DFT results

Ga3NO3 (R-3m), +2% uniaxial strain along [11-20] by HSE06@PBE => calculated E_g^dir 2.917 eV
N₃Ti₂Zr (P3̄m1), -0.75% axial strain in the [0001] direction by PBE => cell parameter a 3.098 angstrom, lattice parameter c 7.509 angstrom, ρ 6.090 g/cm^3, mean nearest-neighbour distance 2.167 angstrom, min. N–1NN distance 2.148 angstrom, maximum first-shell N–neighbour separation r_max 2.254 angstrom
Cd6S5Se (P-3m1) by WC (remark: doubtful) => average DOS within approximately ±0.4 eV of the Fermi level 0.098 states/eV per atom
rutile zinc fluoride by PBE => cell parameter a 4.803 angstrom, lattice parameter c 3.185 angstrom, ρ 4.673 g/cm^3, mean nearest-neighbour distance 2.067 angstrom, min. F–1NN distance 2.067 angstrom, maximum first-shell F–neighbour separation r_max 2.074 angstrom [experiment: a = 4.72, c = 3.14 Å (rutile), density 4.9 g/cm³ (tetragonal)]
Ge₂O₆Sn (C2) by PBEsol => avg. NN distance at the Ge site (4 neighbors) 1.759 angstrom
HfO₆Sr₂Zr (P4mm) by LDA (remark: doubtful: it includes the strain energy of another functional's geometry) => formation energy -3.8 eV per atom
GeSi2N4 (Pm), -1% biaxial strain in the (001) plane by HSE06@PBE => calculated E_g^dir 5.029 eV
NbS₄Sb (I4̄) by MACE-MPA-0 (machine-learned potential) (remark: without LO-TO splitting) => ω_max(Γ) 382 cm⁻¹
Al₄AsIn₄P₄Sb₃ (R3m), +1% biaxial strain parallel to (0001), zero out-of-plane strain by r2SCAN => strain energy 2.567 meV per atom, ⟨σ_∥⟩ (tension positive) 1.502 GPa
FeNiO2 (Imma) by LDA => magnetic moment 1.4 μ_B/atom
NbRu (P4/mmm) by PBE => cell parameter a 3.059 angstrom, lattice parameter c 3.420 angstrom, ρ 10.07 g/cm^3, mean nearest-neighbour distance 2.757 angstrom [experiment: a = 3, c = 3.38 Å (diffraction)]
GaLi₂Rh (F4̄3m) by PBEsol => cell parameter a 5.914 angstrom, ρ 5.988 g/cm^3, mean nearest-neighbour distance 2.561 angstrom [experiment: a = 6.032 Å (diffraction)]